DFT results

* FeCoB (space group Pbcm), uniaxial strain ∥ [001]: +1.5%, transverse dimensions constant: DFT-PBE electronic density of states near the Fermi level (within about 0.4 eV) 0.846 states/eV per atom, spin polarisation of the electronic states near the Fermi level -39.38 %, maximum local spin moment 2.077 Bohr magnetons, energy relative to the unstrained structure 2.026 meV atom⁻¹, σ (uniaxial, tension positive) 5.107 GPa
* LiZr$_{4}$N$_{4}$Cl$_{4}$ (space group R$\bar{3}$m): PBE+D3(BJ) (remark: doubtful) electronic density of states near the Fermi level (within about 0.4 eV) 0.154 states/eV per atom
* TiIr$_{3}$O$_{8}$ (space group Cmmm), uniaxial strain ∥ [001]: +2%: SCAN electronic density of states near the Fermi level (within about 0.4 eV) 0.399 states/eV per atom
* TiVO4 (space group Pc), +3.38% shear strain between [001] and [010]: DFT (LDA) electronic density of states near the Fermi level (within about 0.4 eV) 0.415 states/eV per atom, spin polarisation of the electronic states near the Fermi level 65.30 %, maximum local spin moment 0.719 Bohr magnetons
* V3Hf2Ta3C8 (space group Pm): r²SCAN+rVV10 electronic density of states near the Fermi level (within about 0.4 eV) 0.435 states/eV per atom
* TaNbC2 (space group P3m1): DFT-PBEsol electronic density of states near the Fermi level (within about 0.4 eV) 0.423 states/eV per atom
* LaSb2 (space group Cmce), +2.4% biaxial strain in the (001) plane, other dimensions held: DFT-PBE (remark: doubtful) electronic density of states near the Fermi level (within about 0.4 eV) 0.417 states/eV per atom
* VMn$_{3}$O$_{8}$ (space group Pmmm), biaxially strained by +1.5% in the (010) plane: DFT-PBE (remark: doubtful) electronic density of states near the Fermi level (within about 0.4 eV) 0.251 states/eV per atom, spin polarisation of the electronic states near the Fermi level 35.36 %, maximum local spin moment 2.470 Bohr magnetons, energy relative to the unstrained structure 6.692 meV atom⁻¹, direction-averaged in-plane stress σ$_{ip}$ (positive for tension) 7.332 GPa
* Si$_{6}$C$_{5}$Ge (space group P3m1): r²SCAN+rVV10 electronic density of states near the Fermi level (within about 0.4 eV) 0.134 states/eV per atom
* HfZrN (space group Pm): DFT-r2SCAN electronic density of states near the Fermi level (within about 0.4 eV) 0.413 states/eV per atom
* Cr$_{2}$AgTe$_{4}$ (space group Fd$\bar{3}$m), biaxially strained by +0.5% in the (001) plane: vdW-DF-cx electronic density of states near the Fermi level (within about 0.4 eV) 0.324 states/eV per atom, spin polarisation of the electronic states near the Fermi level 37.49 %, maximum local spin moment 2.915 Bohr magnetons
* Mn$_{2}$FeTe$_{3}$ (space group R32): DFT-PBE electronic density of states near the Fermi level (within about 0.4 eV) 1.014 states/eV per atom, spin polarisation of the electronic states near the Fermi level -40.41 %, maximum local spin moment 3.606 Bohr magnetons
* NbTi3Si8 (space group Pmm2): DFT-PBE electronic density of states near the Fermi level (within about 0.4 eV) 0.330 states/eV per atom
* La$_{2}$NiTi$_{3}$O$_{10}$ (space group I$\bar{4}$m2), biaxially strained by +3% in the (110) plane: DFT-PBE electronic density of states near the Fermi level (within about 0.4 eV) 0.177 states/eV per atom
* FePt$_{3}$ (space group P4/mmm), biaxially strained by +0.75% in the (001) plane: DFT-PBEsol electronic density of states near the Fermi level (within about 0.4 eV) 0.932 states/eV per atom, maximum local spin moment 3.202 Bohr magnetons, energy relative to the unstrained structure 1.434 meV atom⁻¹, direction-averaged in-plane stress σ$_{ip}$ (positive for tension) 2.062 GPa; vs experiment: unstrained FePt3 (Pm-3m): ordered moment 3.3 μB (for Fe, neutron diffraction)
* TaNbW$_{2}$Se$_{8}$ (space group P$\bar{6}$m2), uniaxial strain ∥ [11$\bar{2}$0]: -1.5%: r²SCAN+rVV10 electronic density of states near the Fermi level (within about 0.4 eV) 0.351 states/eV per atom